Simulation summary

Eu₂CoSi₂O₇ (No. 113) by PBE+U → largest local magnetic moment (spin contribution) 6.730 Bohr magnetons
RuNb₂WC₄ (No. 25) by MACE-MPA-0 (machine-learned potential) → bulk modulus B0 315 GPa
TiMo7 (C2/m), -3% uniaxial strain along [001] by DFT-LDA → atomic volume 14.8 Å³ per atom
Be₄TeO₇ (No. 216), -1.5% biaxial strain in the (111) plane, other dimensions held by GGA-PBEsol → conduction-band effective mass 0.32 m0
Zn2SeTe (P3m1) by Stillinger-Weber (force field) (remark: without LO-TO splitting) → highest optical phonon frequency at Γ 314 cm⁻¹
SrTiO2Se (Pmm2) by PET-OMat-S (machine-learned potential) → atomic volume 18.2 Å³ per atom
Li₂WCo₃O₈ (No. 9) by PBE+U → largest local magnetic moment (spin contribution) 3.010 Bohr magnetons
Mg₂Zn (No. 155) by BLYP → density of states within about 0.2 eV of the Fermi energy 0.324 states/eV per atom
WP₂ (No. 205) by MACE-MPA-0 (machine-learned potential) → atomic volume 17.8 Å³ per atom; vs lab value: WP2 (Cmc21): volume 14.64 Å³/atom (diffraction)
ZnGeI4, sheet by GGA-PBEsol (remark: without LO-TO splitting) → highest optical phonon frequency at Γ 191 cm⁻¹
GeBr₄ (No. 215), +1.5% biaxial strain in the (001) plane by DFT-LDA (remark: doubtful) → hole effective mass (harmonic mean over directions) 2.191 m0
Ag₂CuIn₃Sn₂ (No. 6) by DFT-LDA → density of states within about 0.2 eV of the Fermi energy 0.392 states/eV per atom
ordered Mg₀.₅Zn₀.₅O (No. 156), +2% biaxial strain in the (0001) plane by GGA-PBE → lowest zone-centre optic mode frequency (negative when imaginary) 137.7 cm⁻¹, mean high-frequency relative permittivity 3.827, long-wavelength index of refraction (isotropic average) 1.956
B20 FeSi, +1.6% biaxial strain in the (001) plane by GGA-PBEsol (remark: without LO-TO splitting) → highest optical phonon frequency at Γ 472 cm⁻¹; vs lab value: unstrained FeSi (cubic B20, P213): highest zone-centre phonon 454 cm⁻¹ (single crystal, 4 K, far-infrared reflectivity)
Hf₃Al₃C₅ (No. 194), at 2 GPa by SevenNet-0 (machine-learned potential) → atomic volume 11.9 Å³ per atom
ordered WS₁.₅Se₀.₅ (No. 156) by GFN1-xTB (tight binding) → atomic volume 17.4 Å³ per atom
ZrRh (Pm-3m) by r2SCAN meta-GGA → atomic volume 17.6 Å³ per atom; vs lab value: volume 17.24 Å³/atom (diffraction)
CaZn₅O₆ (No. 157) by MACE-MPA-0 (machine-learned potential) → lowest zone-centre optic mode frequency (negative when imaginary) 91.70 cm⁻¹
NaThCuS₃ (No. 63) by r2SCAN+D4+SOC → conduction-band effective mass 1.13 m0
cubic perovskite SrCrO₃ by r2SCAN+rVV10 → atomic volume 11.1 Å³ per atom
α-PbO₂ by GGA-PBEsol → a 5.072 Å, lattice parameter b 5.929 Å, lattice constant c 5.480 Å, volumetric mass density 9.640 g/cm³, average nearest-neighbor distance 2.145 Å, shortest center-to-vertex distance in the Pb coordination polyhedron 2.145 Å; vs lab value: a = 4.948, b = 5.951, c = 5.497 Å (diffraction, on the paper's own axes), density 9.8 g/cm³ (α, columbite, X-ray density)
Sr₂LaTaP₄ (No. 12) by GGA-PBE → mean first-shell distance at the P site 2.622 Å
ZrTiSi2 (Pmc21), -1% uniaxial strain along [001] by DFT-LDA → density of states within about 0.2 eV of the Fermi energy 0.306 states/eV per atom
NbZrN₂ (No. 187) by GGA-PBEsol → density of states within about 0.2 eV of the Fermi energy 0.377 states/eV per atom, direction-averaged Drude plasma frequency 4.281 eV, ωp (basal plane) 3.564 eV, unscreened plasma frequency along c 5.439 eV, mean ρ0 × λ over crystal directions 12.84 10⁻¹⁶ Ω m², basal-plane ρλ 18.17 10⁻¹⁶ Ω m²
Ag (Fm-3m), +1.2% uniaxial strain along [110] by EAM (force field) → atomic volume 17.2 Å³ per atom; vs lab value: unstrained Ag (Fm-3m): volume 16.87 Å³/atom (diffraction)
willemite-II Si₃N₄, at 15 GPa by r2SCAN meta-GGA → volumetric mass density 3.665 g/cm³, average nearest-neighbor distance 1.716 Å, shortest Si nearest-neighbor distance 1.716 Å; vs lab value: Si3N4 (hexagonal) at ambient pressure: density 3.2 g/cm³ (293 K)
GeTiO₄ (No. 65) by r2SCAN meta-GGA → atomic volume 9.9 Å³ per atom
Sb₄N₃F₃ (No. 12) by GGA-PBEsol → atomic volume 15.3 Å³ per atom
ScGeGaTe₄ (No. 22), on the lattice of ScGeSbTe4 by GGA-PBEsol → average nearest-neighbor distance 2.887 Å, Ga-site bond length averaged over the 6 nearest neighbours 2.973 Å
HfTa (Cmmm), on the lattice of TiTa by GGA-PBEsol → average nearest-neighbor distance 2.807 Å, Hf-site bond length averaged over the 8 nearest neighbours 2.808 Å
A-type Y2O3 (P-3m1), at 3 GPa by GGA-PBE → a 3.652 Å, lattice constant c 5.829 Å, volumetric mass density 5.568 g/cm³, average nearest-neighbor distance 2.268 Å, Y-site bond length averaged over the 7 nearest neighbours 2.369 Å; vs lab value: Y2O3 (cubic, Mn2O3 type, Ia-3) at ambient pressure: density 5.01 g/cm³ (X-ray cell dimensions)
LiMo₃Se₆ (No. 164) by GFN1-xTB (tight binding) (remark: doubtful: it relaxed to a cell whose proportions differ from the given one's by over 8%) → calculated E_gap 0.00 eV